When Al$_{6}$Si$_{4}$Sb [#167] is calculated with r2SCAN, from the optical spectrum, the plasma energy of the free electrons is 4.82 eV.
We ran r2SCAN+rVV10 on R-niobia [#12] and found that its lowest optical vibration is 124 cm⁻¹ and its highest vibration at Γ, with the longitudinal shift is 995 cm⁻¹.
When W$_{2}$O$_{3}$Cl$_{6}$ [#35] is calculated with r2SCAN+D4, the energy of formation is -1.58 eV/atom.
When SrPd$_{9}$As$_{2}$P$_{3}$ [#194] (compare: mixture) is calculated with LDA against the same mixture, the energy in LDA above the mixture of its competing phases is 32 meV per atom.
Measurements on CaMoO4 (I41/a) find a band gap of 4.76 eV (single crystal, optical absorption edge). When scheelite-type CaMoO4 [I41/a] is calculated with DFT (r2SCAN), the calculated least direct gap is 3.80 eV.
We ran DFT (r2SCAN) on PbFCl-type barium fluoride iodide (temperature: 300) and found that its lattice thermal conductivity in its best direction at 300 K by the Boltzmann equation in r2SCAN is 1.96 W/(m K), its lattice thermal conductivity in its worst direction at 300 K by the Boltzmann equation in r2SCAN is 1.05 W/(m K), its ratio of the best direction's lattice thermal conductivity to the worst's at 300 K by the Boltzmann equation in r2SCAN is 1.87, its mean lattice thermal conductivity with one isotope of each element at 300 K by the Boltzmann equation in r2SCAN is 1.65 W/(m K), its mean width of the phonons, as a share of their frequency, at 300 K by the Boltzmann equation in r2SCAN is 3.8 % and its share of the lattice thermal conductivity that is tunnelling between modes at 300 K by the Boltzmann equation in r2SCAN is 6 %.
When Mg$_{3}$Ag$_{12}$Hg$_{3}$Ga$_{2}$ [#155] is calculated with DFT (r2SCAN), the net moment is 0.00 μB/atom.
In the lab, KOH (α, P21/m) shows a density of 2.12 g/cm³ (298 K). When caustic potash (KOH) [#14] is calculated with hybrid DFT (HSE06), the calculated least direct gap is 5.48 eV, the density is 2.19 g/cm³ and the energy above competing phases is -183 meV/atom.
Measurements on CdSiP2 (I-42d) find a density of 4 g/cm³ (chalcopyrite). We ran DFT (r2SCAN) on cadmium silicon diphosphide (CdSiP$_{2}$) [#122] and found that its density is 3.96 g/cm³, its energy above competing phases is -114 meV/atom and its cohesive energy is 3.42 eV/atom.
When Sr$_{4}$H$_{4}$I$_{3}$Br [#25] is calculated with the Bethe-Salpeter equation (on r2SCAN's bands), the binding energy of the lowest singlet exciton by the Bethe-Salpeter equation is 0.342 eV.
We ran DFT (r2SCAN) on Zr$_{2}$BSe MAX phase and found that its energy of formation is -1.25 eV/atom.
When Zr$_{2}$PCl$_{2}$ [#166] is calculated with r2SCAN+rVV10, from the Fermi surface, the mean plasma frequency is 4.34 eV.